1. Ga3Co2RhZr3 [P-62m, no. 189], (10-10) face, 18.0 Å film: HSEsol work function φ 4.09 eV
2. Co5Ni7B4 [P1]: PET-OMat-S (machine-learned potential) mean atomic volume 9.2 Å3/atom
3. Ag2Au3 [P4/m, no. 83]: DFT-LDA electronic density of states near the Fermi level (within about 0.2 eV) 0.253 states/eV per atom
4. PdMnO4 [C2/m, no. 12], neutral O vacancy (next to 2 Mn and 1 Pd), 36-atom cell: LDA+U (remark: not the ground state) total spin magnetic moment of the cell 18 Bohr magnetons, maximum local spin moment 3.308 Bohr magnetons
5. tetragonal SnO, sheet, 2 layers: r²SCAN ionization potential (IP) 4.69 eV [experiment: SnO (P4/nmm): ionisation energy = 4.65 eV (film, p-type, measured in air, photoelectron spectroscopy in air)]
6. Y3Rh2Sn, (101) film, about 10 Å thick (on the ordered crystal's own axes), with Pt for the outermost Rh: HSE work function φ 3.68 eV
7. YSc2InC [P4/mmm]: GGA-PBEsol bulk modulus B 97 GPa
8. Ga6Al2Se5S3 [P3m1], P substituting for S (site 2 of 3), 1 in 9: rVV10 (remark: doubtful) total spin magnetic moment of the cell 0.125 Bohr magnetons, maximum local spin moment 0.041 Bohr magnetons
9. RhNaF6 [Fm-3m, no. 225], (001) face, 12.5 Å film: SevenNet-l3i5 (machine-learned potential) surface formation energy 0.09 J/m^2
10. Pd2ZrSb [P63/mmc, no. 194], (10-10) face, 3.8 Å film: r²SCAN work function φ 3.94 eV
11. Sc5Te8 [C2/m, no. 12]: GGA-PBEsol electronic density of states near the Fermi level (within about 0.4 eV) 0.270 states/eV per atom
12. wolframite WNiO4: HSE (remark: not the ground state) a-axis length 4.614 Å, b-axis length 5.675 Å, cell parameter along the c axis 4.903 Å, density 7.930 g/cm^3, mean nearest-neighbour (NN) spacing 1.868 Å, ∠(a, c) of the conventional cell 89.99 degrees [experiment: a = 4.599, c = 4.907 Å (monoclinic wolframite, diffraction, on the paper's own axes)]
13. Nb2Ta2HfC5 [C2/m, no. 12], (010) face, 9.0 Å film: GGA-PBEsol surface formation energy 1.76 J/m^2
14. Al2GaAuLa, (100) film, about 9 Å thick ({100} on the underlying tetragonal axes): HSE computed E_gap 0.00 eV
15. ScHfRuCo [F-43m], Ni substituting for Co, 1 in 8: r²SCAN (remark: doubtful: the cells may be in different spin or electronic states, so their differences needn't come from the stated change) electronic density of states near the Fermi level (within about 0.4 eV) 0.362 states/eV per atom, total spin magnetic moment of the cell 3.571 Bohr magnetons
16. Sc2In2GaN5 [C2/m]: HISS computed E_gap 3.23 eV
17. Nb3Ta2Zr [P4/mmm, no. 123]: PET-OMAD-S (machine-learned potential) G_VRH 17.51 GPa, Hill-averaged Young's modulus 50.33 GPa, elastic stiffness c11 166.3 GPa, elastic stiffness c12 125.7 GPa, elastic stiffness c13 115.3 GPa, elastic stiffness c33 167.0 GPa
18. V3P [Pm-3n, no. 223]: BLYP (remark: doubtful: the average over energy may be far from the value at the Fermi level itself, and can even change the other way) electronic density of states near the Fermi level (within about 0.4 eV) 0.849 states/eV per atom
19. Al4YSr [F-43m, no. 216], neutral native Sr interstitial, 24-atom cell: HSE electronic density of states near the Fermi level (within about 0.4 eV) 0.356 states/eV per atom
20. L12 Co3Ta: HSE electronic density of states near the Fermi level (within about 0.2 eV) 0.340 states/eV per atom, average v_F 4.563 10⁵ m/s
21. Bi5SbS4Te5 [Cm], sheet, 1 layer: SG4 (remark: doubtful: it includes the strain energy of another functional's geometry) formation energy from the elements -0.20 eV/atom
22. WTi2CaO8 [C2/m, no. 12], (100) face, 7.0 Å film: HSE ionization potential (IP) 8.27 eV
23. In2IrBa [R3m, no. 160]: HSE electronic density of states near the Fermi level (within about 0.2 eV) 0.476 states/eV per atom, average v_F 4.940 10⁵ m/s
24. FeTlS2 [C2/m, no. 12], (100) face, 5.0 Å film: r²SCAN net magnetic moment μ 0.75 μ_B/atom